First-principles data

Compound & Space group & Case & Functional & Remark & Theoretical band gap [eV] & expt. \\
\hline
monoclinic Pb$_{4}$SnS$_{2}$Se$_{3}$ & #8 & - & DFT (PBEsol) & doubtful: the gap is so narrow that the bands may be crossed or inverted & 0.06 & - \\
scheelite-type KRuO$_{4}$ (100) surface & - & slab thickness = 8.5 Å & DFT (PBEsol) & - & 0.00 & - \\
Pt$_{4}$In & - & thin film exposing the (100) face, ~9 Å thick ({310} of the parent cubic lattice), outermost Pt replaced by Ni & TM & - & 0.00 & - \\
RbLaS2 & R-3m & (11-20) surface, 6.4 Å film & DFT (r2SCAN) & - & 2.28 & RbLaS2 (R-3m): band gap 3.84 eV (doped, band edge in photoluminescence excitation) \\
tetragonal Hf$_{2}$NbGa (110) surface & #123 & slab thickness = 9.7 Å & hybrid DFT (HSE06) & - & 0.00 & - \\
FrTlCl3 & Fm-3m & - & HISS & - & 2.36 & - \\
FePd2Zn & - & (110) film, about 8 Å thick, with In for the outermost Zn & hybrid DFT (HSE06) & - & 0.00 & - \\
hexagonal NbTe$_{2}$ & #194 & 2D sheet, number of layers: 1 & LDA (VWN) & - & 0.00 & bulk NbTe2 (phase not stated): band gap 0 eV (metallic, no gap) \\
PbSe & Cmcm & - & B1WC & - & 0.36 & PbSe (halite, Fm-3m): band gap 0.26 eV (298 K) \\
orthorhombic Cd$_{2}$HgSeTe$_{2}$ (010) surface & #36 & slab thickness = 11.7 Å & HSE12 & - & 1.94 & - \\
tetragonal ordered CsNaSe$_{0.5}$Te$_{0.5}$ & #99 & - & DD-r2SCANH & - & 3.81 & - \\
AgCu5 & Amm2 & (010) surface, 7.9 Å film & HISS & - & 0.00 & - \\